We ran DFT (PBE) on WCrB8 in C2/m (-3% biaxial strain in the (100) plane) and found that its volume is 8 Å^3/atom.
When Ta$_{2}$W$_{2}$Se$_{5}$Te$_{3}$ in P3m1 (under biaxial strain of +3% in the (0001) plane) is calculated with rev-vdW-DF2, the volume is 24 Å^3/atom.
In experiments on NaCrSe2 (R-3m), the volume is 20.50 Å³/atom (300 K, diffraction). When NaCrSe$_{2}$ in R$\bar{3}$m is calculated with DFT (LDA), the volume is 20 Å^3/atom.
We ran MACE-MPA-0 (machine-learned potential) on NbRu$_{4}$MoC$_{6}$ in P$\bar{6}$m2 (+3% axial strain in the [0001] direction) and found that its volume is 10 Å^3/atom.
As measured, NiSi2 (Fm-3m) has a volume of 13.17 Å³/atom (diffraction). We ran CHGNet 0.3.0 (machine-learned potential) on NiSi2 in Fm-3m and found that its volume is 13 Å^3/atom.
When ZnTe (P63mc) is measured, the volume is 27.59 Å³/atom (diffraction). We ran LAK on hexagonal zinc telluride in P6$_{3}$mc and found that its volume is 30 Å^3/atom.
When Sc$_{2}$Y$_{2}$AlN$_{5}$ in C2/m is calculated with DFT (PBEsol), the volume is 12 Å^3/atom.
We ran DFT (LDA) on In$_{2}$PAs in P$\bar{4}$m2 (under biaxial strain of -2% in the (100) plane) and found that its volume is 25 Å^3/atom.
We ran DFT (PBEsol) on IrPt$_{2}$Ni$_{5}$Si$_{8}$ in Pm (under biaxial strain of -1.2% in the (001) plane) and found that its volume is 13 Å^3/atom.
We ran MACE-MPA-0+D3(BJ) (machine-learned potential) on KNbS$_{3}$ in R3m and found that its volume is 23 Å^3/atom.
In experiments on AgAl (R-3m), the volume is 17.18 Å³/atom (diffraction). When AgAl in P$\bar{6}$m2 is calculated with PET-OMat-S (machine-learned potential), the volume is 17 Å^3/atom.
When CoNi$_{2}$Ge$_{6}$ in I4/mmm (under biaxial strain of -1% in the (001) plane) is calculated with MACE-MPA-0 (machine-learned potential), the volume is 16 Å^3/atom.
When PbNi$_{3}$SnS$_{2}$ in R$\bar{3}$m (under biaxial strain of +2.4% in the (0001) plane) is calculated with RPBE, the volume is 19 Å^3/atom.
We ran DFT (LDA) on TiWCN in P3m1 (-1% axial strain in the [0001] direction) and found that its volume is 10 Å^3/atom.
We ran MACE-MPA-0 (machine-learned potential) on TaNbIn2Se4 in P-6m2 (at 1.5 GPa) and found that its volume is 24 Å^3/atom.
Experimentally, NiMn (P4/mmm) has a volume of 11.89 Å³/atom (diffraction). We ran DFT (PBE) on NiMn in P$\bar{6}$m2 (remark: doubtful) and found that its volume is 11 Å^3/atom.